Calculated properties

Na in Im3̄m, -1.5% equibiaxial strain in (111) / r²SCAN (remark: doubtful: the k-mesh, or the interpolation on it, may be too coarse) / mass density 1.031 g cm⁻³ / maximum first-shell Na–neighbour separation r_max 3.704 Å / strain perpendicular to the (111) plane 1.223 %; vs lab value: unstrained Na (β, bcc, Im-3m): density = 0.97 g/cm³ (293 K)
SrSn₃O₄ in P6̄2c / r²SCAN / atomic volume 18.2 Å3/atom
OsSi₂ in Fm3̄m / AM05 / lowest Γ-point phonon frequency excluding acoustic modes (imaginary reported as negative) 250.6 cm^-1
Cd₆Te₃S₂Se in Cm / LDA (remark: doubtful: it includes the strain energy of another functional's geometry) / heat of formation -0.45 eV per atom
CaScGe₂ in Amm2 / MACE-MPA-0 (machine-learned potential) / atomic volume 21.8 Å3/atom
InGa₂AlSb₄ in P4̄2m, -1% equibiaxial strain in (001) / HSE06 / strain perpendicular to the (001) plane 0.899 %
Hg3STe2 in P3m1 / PET-OMat-S (machine-learned potential) / heat of formation -0.12 eV per atom
Hg₃S₂Te in I4̄m2 / PBEsol (remark: doubtful: two programs disagree under PBEsol) / heat of formation -0.14 eV per atom
AgZnBi in C2/m / PBEsol / electronic DOS in a window of about ±0.2 eV centered on the Fermi energy 0.224 states/eV per atom / G_VRH 19.38 GPa / E_Hill 52.75 GPa / Poisson's ratio νH in the Hill approximation 0.361 / longitudinal wave velocity of the polycrystalline aggregate 3.030 km/s / vt (polycrystal) 1.412 km/s
Cu₆Ga₂N in Fm3̄m / PET-OMAD-S (machine-learned potential) / bulk elastic modulus 135 GPa
LaSF in R3̄m / PBEsol / atomic volume 22.6 Å3/atom; vs lab value: LaSF (P4/nmm): volume = 18.96 Å³/atom (diffraction)
Ni₂AuIn in P4/mmm, lattice fixed to that of Pd₂AuIn / r²SCAN / electronic DOS in a window of about ±0.2 eV centered on the Fermi energy 0.447 states/eV per atom / largest atomic spin magnetic moment 0.000 Bohr magnetons / directionally averaged bare plasma frequency 2.947 eV / ωp (basal plane) 2.635 eV / intraband plasma frequency ωp (E ∥ c) 3.490 eV / orientationally averaged ρλ figure of merit 28.05 10⁻¹⁶ Ω m²
ZrTa2C in Cmmm / PBEsol / heat of formation -0.45 eV per atom
K4TlF5 in I4, on the lattice of Rb4TlF5 / HSE06 / computed minimum direct band gap 5.832 eV
Ca₂AuO₂Br in R3̄m, -3% equibiaxial strain in (0001) / PBEsol / computed bandgap 2.89 eV
YNiAl₅ in P4/mmm / r²SCAN / electronic DOS in a window of about ±0.2 eV centered on the Fermi energy 0.303 states/eV per atom
Pt₃TeS₅ in Cm, -3% uniaxial deformation along [010] / r²SCAN+D3(BJ) / maximum first-shell Pt–neighbour separation r_max 2.641 Å / average lateral strain 1.896 %
NiAgPb4 in P4/mmm / LDA / lowest Γ-point phonon frequency excluding acoustic modes (imaginary reported as negative) 27.24 cm^-1
TiSnTe₆ in Pm / rVV10 (remark: without LO-TO splitting) / highest Γ-point phonon frequency 228 cm^-1
LaCuO₂ in P6₃/mmc / r²SCAN+D3(BJ)-ATM / heat of formation -2.50 eV per atom
ZnNi₂Sb in Fm3̄m, lattice fixed to that of MgNi₂Sb / MS2 / total magnetic moment per atom 0.00 Bohr magnetons per atom
Tl₃BiS₄ in I4/mmm / LDA (remark: without LO-TO splitting) / highest Γ-point phonon frequency 206 cm^-1
CsKRb₂Mg₄As₄ in I4mm / r²SCAN (remark: without LO-TO splitting) / highest Γ-point phonon frequency 312 cm^-1
Mn₂RuSi in Pmmm / PET-OMat-S (machine-learned potential) / lowest Γ-point phonon frequency excluding acoustic modes (imaginary reported as negative) 136.4 cm^-1